DFT results

BeSiO3 (Aem2) by r2SCAN, fully quasi-harmonic -> mean linear thermal expansion at 300 K in the full quasi-harmonic approximation by r2SCAN 3.3 10⁻⁶/K
BiB3O6 (C2) by r2SCAN+rVV10 -> mean linear thermal expansion at 300 K in the full quasi-harmonic approximation by r2SCAN 13.7 10⁻⁶/K, share of the positive part of the expansion at 300 K that modes with a negative Grüneisen parameter cancel, by r2SCAN 4 %; vs experiment: linear thermal expansion coefficient = 50.4 10⁻⁶/K (along b, 298.15 to 572.65 K, principal coefficient α2)